First-principles data

According to vdW-DF-cx, Hf2Ti2MoIr3 (space group No. 119) (+1% biaxial strain parallel to (001)) has a calculated energy gap of 0.00 eV.
At the SCAN+rVV10 level, alpha-TeO2 (space group No. 92) (biaxially strained by +3% in the (001) plane, cell otherwise fixed) shows a calculated energy gap of 3.15 eV. Experiment gives unstrained TeO2 (α, P41212) an optical gap of 3.75 eV.
According to r2SCAN+D3(BJ), MgGeO3 (space group No. 11) (under an applied pressure of 1 GPa) has a calculated energy gap of 3.84 eV. In the lab, MgGeO3 (Pbca) at ambient pressure shows an optical gap of 5.68 eV (polycrystal, 295 K, diffuse reflectance).
According to MACE-MPA-0+D3(BJ) (machine-learned potential), Na3Ba3As2Bi (space group No. 189) has a bulk modulus B0 of 26 GPa.
At the r2SCAN+D3(BJ) level, Ga2STe2 (space group No. 12) (+2.4% shear, axes [001] and [010]) shows a calculated smallest valence-to-conduction band gap at the same k-point of 1.177 eV.
According to DFT-PBEsol, KLaSn2O6 (space group No. 123) has a density ρ of 6.339 g/cm^3, an average nearest-neighbor distance of 2.185 angstrom, a unit-cell parameter a of 4.048 angstrom, a unit-cell parameter c of 8.176 angstrom and an average Sn-site bond length (6 nearest neighbors) of 2.046 angstrom.
At the AM05 level, Al (space group No. 229) (under an applied pressure of 10 GPa) shows a calculated energy gap of 0.00 eV. When Al (phase not stated) at ambient pressure is measured, the band gap is 0 eV (a metal, no gap).
According to DFT-PBEsol, an isolated sheet of Bi2O2ClBr (biaxially strained in plane by +1%) (remark: doubtful) has an electron affinity χ of 4.90 eV.
At the PBEsol+U level, Ag2ZnSnS4 (space group No. 121) shows a median optical excitation energy of 4.085 eV.
At the DFT-PBEsol level, TiVGe4 (space group F222) (+0.8% biaxial strain in the (001) plane) shows a volume of 15.0 Å³ per atom.
According to DFT-PBEsol, Ba2FeO5 (space group No. 107) (uud spin arrangement) has a magnetic moment per atom of 0.08 μ_B/atom.
According to DFT-r2SCAN, Hf4IrZn3 (space group Pmmm) has a formation enthalpy of -0.43 eV atom⁻¹.